Simulation summary

* Ga3Al5As8 (Cm): PET-OMat-S+D3(BJ) (machine-learned potential) formation energy -0.36 eV per atom
* Cs2O (cesium oxide) (R-3m, no. 166), (11-20)-oriented surface, d_slab = 6.4 Å: HSE06 calculated smallest direct gap 1.434 eV; vs measured: bulk Cs2O (R-3m): smallest direct gap 2.2 eV (powder, 4.2 K, optical absorption)
* O3-type sodium chromium disulfide, (11-20)-oriented surface, d_slab = 3.5 Å: PBE (remark: doubtful: it includes the strain energy of another functional's geometry) surface energy 0.57 J/m²
* bütschliite CaK2C2O6, substitutional strontium impurity at the potassium site, 25% Sr substitution: PBE net spin moment of the cell 1 μB, largest spin moment on one atom 0.230 μB
* KCoMnAs2 (potassium cobalt manganese arsenide) (I-4m2, no. 119), (100)-oriented surface, d_slab = 7.6 Å: PBEsol surface energy 1.00 J/m²
* NiCoGeSi (P21, no. 4), (100)-oriented surface, d_slab = 4.5 Å: PW91 (remark: doubtful: it includes the strain energy of another functional's geometry) surface energy 0.82 J/m²
* SnPbGe2 (tin lead germanide) (P-4m2, no. 115), substitutional phosphorus impurity at the germanium site, 25% P substitution: PBE+D3(BJ) density of states within about 0.4 eV of the Fermi level 0.298 states/eV per atom
* WMo2S4Te2, sheet: PBEsol electron affinity 3.75 eV
* ordered Ta0.75Nb0.25P (C2, no. 5): PBEsol volume 15.5 Å³ per atom
* ordered Mg0.5Zn0.5O (P3m1, no. 156), (11-20)-oriented surface, d_slab = 8.2 Å: r2SCAN surface energy 1.36 J/m²
* VMoCo2Si2 (vanadium molybdenum cobalt silicide) (Pmn21, no. 31), (100)-oriented surface, d_slab = 7.1 Å: MACE-MPA-0 (machine-learned potential) surface energy 2.81 J/m²
* ordered Hg0.5Zn0.5Te (R3m, no. 160): LDA volume 30.3 Å³ per atom
* SnGeSiN4 (P21/m), Ga substituting for Sn, 1 in 4: PBE (remark: doubtful: the moment doesn't fit the electron count, so bands are partly filled on this k-mesh) net spin moment of the cell 0.779 μB, largest spin moment on one atom 0.149 μB
* hexagonal yttrium oxide (P-3m1, no. 164): r2SCAN+D3(BJ)-ATM formation energy -3.88 eV per atom; vs measured: Y2O3 (cubic, Ia-3): formation enthalpy -1905 kJ/mol (thermochemical tables)
* LiZn (Pm-3m), (110) surface, 12.9 Å film: PBEsol mean distance to the nearest neighbour 2.642 Å, distance between the film's outermost nuclei 12.33 Å, shortest distance between two atoms 2.572 Å
* ordered In0.75Ga0.25N (Cm, no. 8), (010)-oriented surface, d_slab = 7.0 Å: PET-OMat-S (machine-learned potential) surface energy 1.24 J/m²
* AlB2-type zirconium diboride: PBEsol resistivity times mean free path, ρλ (along c) 24.33 10⁻¹⁶ Ω m²
* ordered TiCoSb0.5As0.5 (P-4m2, no. 115): r2SCAN+rVV10 volume 15.4 Å³ per atom
* TiRuSi (Pnma), (001) surface, 10.9 Å film: PBE work function 3.63 eV
* BeTeO4 (I-4), neutral Te vacancy, 30-atom cell: r2SCAN largest shift of a host atom 1.154 Å
* TiSe2 (titanium diselenide), two-dimensional crystal: PBE density of states within about 0.4 eV of the Fermi level 0.281 states/eV per atom
* WMoC (tungsten molybdenum carbide) (R3m, no. 160), (11-20)-oriented surface, d_slab = 6.0 Å: PBE surface energy 3.25 J/m²
* orthorhombic tridymite (silica) (C2221, no. 20): non-SCC DFTB (tight binding) volume 13.9 Å³ per atom; vs measured: volume 15.08 Å³/atom (diffraction)
* Ba2LaCu3O6 (barium lanthanum copper oxide) (P4/mmm, no. 123), neutral missing oxygen atom (5-fold site), 24-atom host supercell, chemical potentials taken from the elemental phases: MACE-MPA-0 (machine-learned potential) formation energy 4.13 eV